Crystal & Space group & Theory & Average volume per atom [A^3/atom] & observed \\
\hline
Cu$_2$La$_2$O$_5$ & Ima2, #46 & DFT-r2SCAN & 13 & Cu2La2O5 (Pbam): volume = 12.44 Å³/atom (10 K, diffraction) \\
Ga$_6$Mn$_6$Y & Imm2, #44 & DFT-r2SCAN & 16 & - \\
RuNi$_{14}$Ge & Amm2, #38 & DFT-r2SCAN & 11 & - \\
Ce$_2$O$_2$BrCl & P4mm, #99 & r²SCAN+U & 20 & - \\
SnNiCuO$_4$ & Imma, #74 & r²SCAN+U & 11 & - \\
Y4AuC2 & Cmcm & DFT-r2SCAN & 21 & - \\
CrWV & Cmcm, #63 & DFT-r2SCAN & 14 & - \\
CuLuRb$_2$Cl$_6$ & Fm-3m, #225 & r²SCAN+rVV10 & 26 & - \\
MnNbTi & I4mm, #107 & DFT-r2SCAN & 15 & - \\
PdK$_2$ICl$_3$ & Amm2, #38 & r²SCAN+rVV10 & 30 & - \\
Ga$_2$HgI$_2$ & R-3m, #166 & r²SCAN+rVV10 & 32 & - \\
Hf$_2$RbBr$_9$ & P2/c, #13 & r²SCAN+rVV10 & 32 & - \\
GaRu$_2$La$_2$ & Cmce, #64 & DFT-r2SCAN & 22 & - \\
SnAs$_2$Po$_4$ & R-3m, #166 & r²SCAN+rVV10 & 31 & - \\
Ta$_2$Cs$_3$S$_{11}$ & P2$_1$/c, #14 & r²SCAN+rVV10 & 29 & volume = 29.27 Å³/atom (293 K, diffraction) \\
Rb3PuO4 & P2/c & r²SCAN+U & 20 & - \\